DFT results

thortveitite-type scandium pyrogermanate / HSEsol / calculated minimum direct energy gap: 6.46 eV / calculated E_g^SOC: 6.42 eV / volumetric mass density: 4.30 g cm⁻³ / E_compound − E_competing phases: 17 meV atom⁻¹
BaCaCl4 in P2/c / HSE06 / calculated minimum direct energy gap: 6.83 eV
Ba3Sc2O6 in I4/mmm / HSE06 / calculated minimum direct energy gap: 3.41 eV
Ag3Sn2Ge3P6 in I-43m / r2SCAN+rVV10 / calculated minimum direct energy gap: 0.31 eV
lutetium aluminum garnet (LuAG) / HSE06 / calculated minimum direct energy gap: 6.66 eV / calculated E_g^SOC: 6.62 eV; vs measured: optical gap = 7.28 eV (8 K, host exciton peak), band gap = 7.0 eV (garnet)
As16S17 in P2, #3 / HSE06 / calculated minimum direct energy gap: 2.51 eV
Bi2Sn3Te6 in R-3m / HSE06+D3 / calculated minimum direct energy gap: 0.36 eV / calculated E_g^SOC: 0.00 eV / volumetric mass density: 7.45 g cm⁻³ / E_compound − E_competing phases: 0 meV atom⁻¹
HgAl2Se2 in R-3m, #166 / HSE06 / calculated minimum direct energy gap: 1.90 eV
ordered Mg0.8Zn0.2Se in R3m, #160 / HSE06 / calculated minimum direct energy gap: 3.01 eV
SrGaSnH in P3m1, #156 / HSE06 / calculated minimum direct energy gap: 1.28 eV
Ba2Ag2Te3 in C2/m, #12 / HSE06 / calculated minimum direct energy gap: 2.08 eV / calculated E_g^SOC: 1.77 eV
ScWN3 in C2/c / HSE06 / calculated minimum direct energy gap: 2.99 eV / calculated E_g^SOC: 2.89 eV
MgZn2(AsO4)2 in P21/c / HSE06 / calculated minimum direct energy gap: 5.05 eV / volumetric mass density: 4.13 g cm⁻³ / E_compound − E_competing phases: -5 meV atom⁻¹
delafossite CuRhO2 in R-3m / HSE06 / calculated minimum direct energy gap: 3.01 eV
TiVO4 in C2221, #20 / HSE06 / calculated minimum direct energy gap: 2.21 eV / volumetric mass density: 4.05 g cm⁻³ / E_compound − E_competing phases: 29 meV atom⁻¹
SrCa2O3 in P-3m1 / HSE06 / calculated minimum direct energy gap: 5.32 eV / volumetric mass density: 4.02 g cm⁻³ / E_compound − E_competing phases: 24 meV atom⁻¹
Ba2GeSe4 in P21/m / HSE06 / calculated minimum direct energy gap: 2.35 eV / calculated E_g^SOC: 2.28 eV
WZ indium phosphide / HSE06 / calculated minimum direct energy gap: 1.42 eV / calculated E_g^SOC: 1.39 eV; vs measured: InP (P63mc): band gap = 1.42 eV (nanostructure, 300 K, photoluminescence)
KNbO3 (potassium niobate) in Amm2, #38 / HSE06 / calculated minimum direct energy gap: 4.57 eV / calculated E_g^SOC: 3.61 eV / volumetric mass density: 4.61 g cm⁻³ / E_compound − E_competing phases: -54 meV atom⁻¹; vs measured: density = 4.617 g/cm³ (orthorhombic)
ZnAlSbTe in Pmn21, #31 / HSE06+D3 / calculated minimum direct energy gap: 2.16 eV / calculated E_g^SOC: 1.92 eV / volumetric mass density: 5.10 g cm⁻³ / E_compound − E_competing phases: 12 meV atom⁻¹
LiCdVO4 (lithium cadmium vanadate) in Cmcm, #63 / HSE06 / calculated minimum direct energy gap: 4.46 eV
pyrochlore lutetium stannate / HSE06 / calculated minimum direct energy gap: 4.46 eV / volumetric mass density: 8.50 g cm⁻³ / E_compound − E_competing phases: -21 meV atom⁻¹
LaCuSe2 in P21/c / HSE06 / calculated minimum direct energy gap: 1.72 eV
ordered ZnSe0.25S0.75 in R3m, #160 / r2SCAN / calculated minimum direct energy gap: 2.14 eV